Calculated properties

antifluorite dipotassium telluride | DD-r2SCANH with spin-orbit coupling | computed energy band gap 3.90 eV
Y2BeAlBO7 [No. 4] | DD-RSH-CAM with spin-orbit coupling | computed energy band gap 8.57 eV
Sc2GaP [No. 63] | HSE06 | computed energy band gap 0.00 eV
LuYO2(O2) [No. 8] | DD-r2SCANH with spin-orbit coupling | computed energy band gap 6.98 eV
KLiS [P4/nmm] | HSE06 | computed energy band gap 4.16 eV
BaS3 (barium trisulfide) [No. 113] | HSE06 | computed energy band gap 2.47 eV; vs lab value: BaS3 (P-421m): band gap = 2.51 eV (nanostructure, diffuse reflectance)
ordered Ga0.75Al0.25N [No. 6] | G0W0 with spin-orbit coupling | computed energy band gap 4.08 eV; vs lab value: Ga0.75Al0.25N (alloy, amorphous): optical gap = 4.1 eV (film, from transmission cutoff near 300 nm, UV-visible transmission)
Ti5CN4 [No. 166] | r²SCAN | computed energy band gap 0.00 eV
2H-gallium monoarsenide | HSE06 | computed energy band gap 1.44 eV; vs lab value: GaAs (sphalerite, F-43m): band gap = 1.43 eV (at Γ)
BS (boron monosulfide) [No. 194] | rev-vdW-DF2 | computed energy band gap 1.99 eV; vs lab value: BS (rhombohedral layered r-BS, R-3m): band gap = 3.1 eV (powder, 300 K, UV-visible absorption spectroscopy)
CdSnO3 [Pnma] | r²SCAN | computed energy band gap 1.62 eV; vs lab value: band gap = 3.0 eV (powder)
MgZn2As2 [No. 164] | HSE06 | computed energy band gap 0.68 eV
Hf2(CN2)N2 [No. 164] | r2SCAN+rVV10 | computed energy band gap 2.81 eV
tialite (dialuminium titanium pentaoxide) | DD-r2SCANH | computed energy band gap 5.93 eV
Sc2ZrO5 [No. 36] | HSE06 | computed energy band gap 6.18 eV
Rb2SnO2 [No. 19] | HSE06 | computed energy band gap 3.08 eV
Cu2HfSe3 [No. 12] | HSE06 | computed energy band gap 1.27 eV
NbTcBe4 [No. 186] | r²SCAN | computed energy band gap 0.00 eV
Lu2UO6 [No. 71] | TASK | computed energy band gap 1.69 eV
Sc2Ni2Cu [No. 71] | r2SCAN+rVV10 | computed energy band gap 0.00 eV
antiperovskite Mg3AsN | DD-r2SCANH with spin-orbit coupling | computed energy band gap 2.55 eV
ordered MgTe0.75S0.25 [No. 25] | HSE06 | computed energy band gap 2.65 eV
Bi2In2Se5 [No. 160] | HSE06 | computed energy band gap 0.77 eV
Cs6Hg4Cd [P63mc] | r2SCAN+rVV10 | computed energy band gap 0.00 eV